Within r2SCAN, Sr₂HfNiO₆ in #123 (-2.25% biaxial (110) strain at constant perpendicular cell length) is found to have a largest on-site spin moment of 0.530 μ_B, an E_strained − E_unstrained of 17.01 meV per atom and a mean in-plane stress (negative in compression) of -9.923 GPa.
Ti₂IrSi₂ in #127 was studied in HSE06, where its lowest ω_opt(Γ) (< 0 if imaginary) equals 91.71 1/cm.
Within PBEsol, Pb₃SSe₂ in #164 (+1.5% biaxial (0001) strain at constant perpendicular cell length) (remark: without LO-TO splitting) is found to have an ω_max(Γ) of 192 1/cm.
Pt₃Zn₂Sn in #164 was studied in HSE06 (remark: doubtful: it includes the strain energy of another functional's geometry), where its enthalpy of formation equals -0.56 eV per atom.
Within r2SCAN, YAu5Al2 in I4/mmm is found to have an average DOS within approximately ±0.2 eV of the Fermi level of 0.351 states/eV per atom.
Cr₂B₃ in #63 (-1% [010] uniaxial strain) was studied in r2SCAN, where its average volume per atom equals 7.7 Å³/atom. In the lab, unstrained Cr2B3 (Cmcm) shows a volume of 8.10 Å³/atom (diffraction).
Within r2SCAN, Cd₃ZnSTe₃ in #160 is found to have an enthalpy of formation of -0.58 eV per atom.
Within r2SCAN, PtCo₃Ni in #160 (+1.5% strain along the [010] axis, no transverse cell relaxation) is found to have a net magnetic moment μ of 1.31 μ_B/atom.
MgNi₂TaO₆ in #146 was studied in HSE06, where its net magnetic moment μ equals 0.30 μ_B/atom.
Within BEEF-vdW, Y3Ru4Sb in R-3m is found to have a computed band-gap energy of 0.00 eV.
Within r2SCAN, Ti₂Co₃Ir in #166 is found to have an average volume per atom of 12.8 Å³/atom.
Sb₂Ga₂PAs₃ in #216 was studied in BEEF-vdW, where its average volume per atom equals 29.4 Å³/atom.